DFT results

According to r2SCAN, the (001) surface of CoAl (P213) (6.8 Å film) has a density of states within about 0.2 eV of the Fermi energy of 0.651 states/eV per atom, an electron spin polarization in an energy window around EF of -35.89 % and a largest single-site spin moment (m_max) of 1.390 Bohr magnetons.

At the PBEsol level, the (110) surface of Ga-III (I4/mmm) (18.0 Å film) shows a work function of 4.30 eV. Experiment gives Ga (Cmce) a work function of 4.2 eV.

According to PBEsol, Mo substituting for Mg in Mg2Si (Fm-3m) (1 in 16) (remark: doubtful) has a total spin magnetic moment of the cell of 1.925 Bohr magnetons and a largest single-site spin moment (m_max) of 0.885 Bohr magnetons.

According to rVV10, a two-dimensional structure of InS (#166) (thickness 1 layer) has a theoretical energy gap of 1.48 eV. In the lab, bulk InS (orthorhombic, Pnnm) shows a band gap of 2.11 eV (single crystal, 10 K, optical absorption).

At the HSE06 level, a Ni substitutional on Cu in Sr2Cu (#140) (1 in every 8 substituted) shows a density of states within about 0.4 eV of the Fermi energy of 0.657 states/eV per atom.

According to r²SCAN+rVV10, Sb substituting for Mg in MgZn2S2Se (Imm2) (1 in 9) has a theoretical widest DOS gap near the Fermi level EF of 0.678 eV and a theoretical energy gap between occupied and unoccupied states of 0.576 eV.

According to PBEsol+DMFT, F substituting for O in NiTeO2 (R-3m) (1 in 16) has a long-time d-shell moment in the paramagnet (maximum over sites) of 1.872 Bohr magnetons and a largest unscreened (instantaneous) d-shell local moment of 1.909 Bohr magnetons.

According to r²SCAN+rVV10, a Sr substitutional on K in rinneite K3NaFeCl6 (1 in every 12 substituted) has a total spin magnetic moment of the cell of 15 Bohr magnetons and a largest single-site spin moment (m_max) of 3.470 Bohr magnetons.

According to vdW-DF2, the neutral H vacancy in antiperovskite Na3TeH (40-atom cell, chemical potentials of the pure elements) (remark: doubtful: it includes the strain energy of another functional's geometry) has an E_form of 1.61 eV.

At the r2SCAN level, the (010) surface of Ca2ZnNAs (P21/m) (5.7 Å film) shows an electron affinity (EA) of 2.72 eV.

According to r2SCAN, a neutral Si-on-Au antisite (site 1 of 3) in Sr2Au4ZnSi3 (P-4m2) (30-atom cell) has a density of states within about 0.4 eV of the Fermi energy of 0.362 states/eV per atom.

At the r2SCAN level, the (100) surface of Ba2Cu2Cd2S5 (C2/m) (13.2 Å film) shows an ionization energy of 3.72 eV.

At the r²SCAN+D3(BJ) level, neutral interstitial O in Mg2BrI3 (#6) (24-atom cell, chemical potentials of the pure elements) shows an E_form of -0.56 eV.

At the PBEsol level, Sc5AuAl4 (P4/mmm) shows an average volume per atom of 18.8 Å^3/atom.

At the HSE06 level, Mn substituting for Rh in RhBiS2 (R-3m) (25% Mn) shows a density of states within about 0.4 eV of the Fermi energy of 0.214 states/eV per atom, an electron spin polarization in an energy window around EF of 41.22 % and a largest single-site spin moment (m_max) of 4.074 Bohr magnetons.

At the rev-vdW-DF2 level, a Pt substitutional on Bi (site 2 of 3) in BiTe (#164) (1 in every 18 substituted) shows a total spin magnetic moment of the cell of 1.002 Bohr magnetons and a largest single-site spin moment (m_max) of 0.185 Bohr magnetons.

According to r2SCAN, the (110) surface of MoMn2Ga (P4/mmm) (8.4 Å film) (remark: doubtful) has a density of states within about 0.2 eV of the Fermi energy of 0.681 states/eV per atom, an electron spin polarization in an energy window around EF of 3.61 % and a largest single-site spin moment (m_max) of 3.716 Bohr magnetons.

According to HSE06, the neutral Na vacancy in K2NaI3 (#71) (30 atoms per supercell) has a theoretical widest DOS gap near the Fermi level EF of 4.602 eV and a largest single-site spin moment (m_max) of 0.080 Bohr magnetons.

According to PET-OMAD-S (machine-learned potential), a Sn substitutional on P (site 1 of 5) in Ga5AlP5As (#156) (1 in every 15 substituted) has a ΔE_sub of 1.86 eV.

According to HISS, a film with its surfaces parallel to the (010) planes of Cs2HOCl (~9 Å thick, indexed on the ordered crystal's axes, outermost Cs replaced by K) has an ionization energy of 6.52 eV.

According to r²SCAN+D3(BJ), a two-dimensional structure of TiSnPtS6 (#146) (2 monolayers) has a mean distance to the closest neighbouring atom of 2.409 Å, a z_max − z_min of the atomic positions of 8.558 Å and an average layer-to-layer distance of 5.780 Å.

At the r²SCAN+D3(BJ) level, SbSeCl (#12) shows an enthalpy of formation of -0.63 eV/atom.

According to GW (G₀W₀@r²SCAN), Pb substituting for Li in Li3NbO4 (I-43m) (1 in 12) has a theoretical widest DOS gap near the Fermi level EF of 3.143 eV and a theoretical energy gap between occupied and unoccupied states of 1.168 eV.

At the r2SCAN level, HfZr4C5(110) surface (#139) (7.0 Å thick) shows a mean distance to the closest neighbouring atom of 2.282 Å, a slab thickness between the outermost nuclei of 4.623 Å and a shortest interatomic contact of 2.223 Å.

According to r2SCAN, the neutral O vacancy in Cd2OS (#156) (36 atoms per supercell) has an average displacement of first-nearest-neighbor atoms away from the defect site of -0.049 Å and a maximum atomic displacement in the host lattice of 0.652 Å.

At the HSE06 level, a Ga substitutional on Cd (site 1 of 2) in MgCd3Te4 (#25) (1 in every 12 substituted) shows a ΔE_sub of 1.20 eV.

At the LDA level, the (11-20) surface of CoAs2O6 (P-31m) (9.6 Å film) (remark: not the ground state) shows a net spin moment of 0.33 μB per atom.

According to HSE06, LaIrZn(11-20) surface (#187) (10.8 Å thick) has a density of states within about 0.2 eV of the Fermi energy of 0.384 states/eV per atom.

At the r²SCAN+SOC level, the neutral Si vacancy (site 7 of 8) in Pt5Ni3Si8 (#6) (32 atoms per supercell) shows a density of states within about 0.4 eV of the Fermi energy of 0.254 states/eV per atom.

At the HSE06 level, Sr2Pt3AgAl4 (#115) shows a density of states within about 0.4 eV of the Fermi energy of 0.435 states/eV per atom.

At the HISS level, an Ag substitutional on Cu in CuHfP2 (#129) (1 in every 8 substituted) shows a density of states within about 0.4 eV of the Fermi energy of 0.207 states/eV per atom.

At the r²SCAN+D3(BJ) level, Zn2SiF8(100) surface (#12) (8.7 Å thick) shows an electron affinity (EA) of 3.68 eV.